{"formula": "LuSi2TaO8", "sg": "I-4m2", "xc": "PBE0@PBE", "calculated lowest direct band-gap energy E_dir [eV]": 6.537}
{"formula": "ordered WSe0.25Te1.75", "sg": "P3m1", "xc": "PBE", "calculated lowest direct band-gap energy E_dir [eV]": 0.663}
{"formula": "chromatite (calcium chromate)", "xc": "HSE06", "calculated lowest direct band-gap energy E_dir [eV]": 3.598}
{"formula": "ScSbTe3", "sg": "P3m1", "xc": "HSE06", "calculated lowest direct band-gap energy E_dir [eV]": 1.435}
{"formula": "Al5GaP6", "sg": "Cm", "xc": "r2SCAN", "calculated lowest direct band-gap energy E_dir [eV]": 2.284}
{"formula": "BaCl2", "sg": "P-62m", "xc": "revPBE", "calculated lowest direct band-gap energy E_dir [eV]": 4.707}
{"formula": "PbSiS3", "sg": "R3c", "xc": "HSE06", "calculated lowest direct band-gap energy E_dir [eV]": 2.105}
{"formula": "ScNaCs2I6", "sg": "Fm-3m", "xc": "HSE06", "calculated lowest direct band-gap energy E_dir [eV]": 3.448, "experimental value": "optical gap 3.1 eV (powder, diffuse reflectance)"}
{"formula": "Ta2VNbO10", "sg": "Amm2", "case": "at 15 GPa", "xc": "PBE0", "calculated lowest direct band-gap energy E_dir [eV]": 4.132}
{"formula": "KLiNb2O6", "sg": "R3m", "xc": "r2SCAN", "calculated lowest direct band-gap energy E_dir [eV]": 2.528}
{"formula": "cerussite (PbCO3)", "sg": "Pnma", "case": "+2% biaxial strain in the (001) plane, other dimensions held", "xc": "r2SCAN+rVV10", "calculated lowest direct band-gap energy E_dir [eV]": 3.801, "experimental value": "unstrained PbCO3 (Pnma): band gap 4.4 eV"}
{"formula": "ordered ZnSe0.5S0.5", "sg": "P3m1", "xc": "HSE06", "calculated lowest direct band-gap energy E_dir [eV]": 2.715}
{"formula": "GaBiO3", "sg": "R-3", "case": "at the lattice parameters of BiInO3", "xc": "HSE06@PBE", "calculated lowest direct band-gap energy E_dir [eV]": 2.645}
{"formula": "Li2TaNbO6", "sg": "R3", "case": "at 8 GPa", "xc": "PBEsol0", "calculated lowest direct band-gap energy E_dir [eV]": 5.972}
{"formula": "Al2GaAs3", "sg": "I-4m2", "case": "+2% isotropic strain within the (001) plane", "xc": "GW (G0W0 from PBE)", "calculated lowest direct band-gap energy E_dir [eV]": 1.569}
{"formula": "lanthanum silver oxysulfide", "sg": "P3m1", "xc": "HSE06@PBE", "calculated lowest direct band-gap energy E_dir [eV]": 1.323}
{"formula": "AgNa3O", "sg": "Pm-3m", "case": "-0.8% isotropic strain within the (001) plane", "xc": "HSE06@PBE", "calculated lowest direct band-gap energy E_dir [eV]": 1.381}
{"formula": "cotunnite-type CaH2", "sg": "Pnma", "case": "-2.4% biaxial strain in the (010) plane", "xc": "r2SCAN", "calculated lowest direct band-gap energy E_dir [eV]": 4.226}
{"formula": "Zn7MgS6Se2", "sg": "P3m1", "case": "-3% isotropic strain within the (0001) plane", "xc": "r2SCAN+rVV10", "calculated lowest direct band-gap energy E_dir [eV]": 2.033}
{"formula": "ordered MgS0.5Se0.5", "sg": "P-4m2", "case": "+1.6% uniaxial strain parallel to [001]", "xc": "PBEsol", "calculated lowest direct band-gap energy E_dir [eV]": 2.671}
{"formula": "chalcopyrite magnesium silicon arsenide", "xc": "AM05", "calculated lowest direct band-gap energy E_dir [eV]": 1.149, "experimental value": "band gap 1.83 eV"}
{"formula": "NaLiBa2Pd2H6", "sg": "P-3m1", "xc": "PBE", "calculated lowest direct band-gap energy E_dir [eV]": 1.786}
{"formula": "ordered W0.5Mo0.5O3", "sg": "Pmma", "xc": "HSE06@PBE", "calculated lowest direct band-gap energy E_dir [eV]": 1.770}
{"formula": "alpha-lithium nitride", "case": "-0.5% uniaxial strain parallel to [0001]", "xc": "PBEsol", "calculated lowest direct band-gap energy E_dir [eV]": 1.321}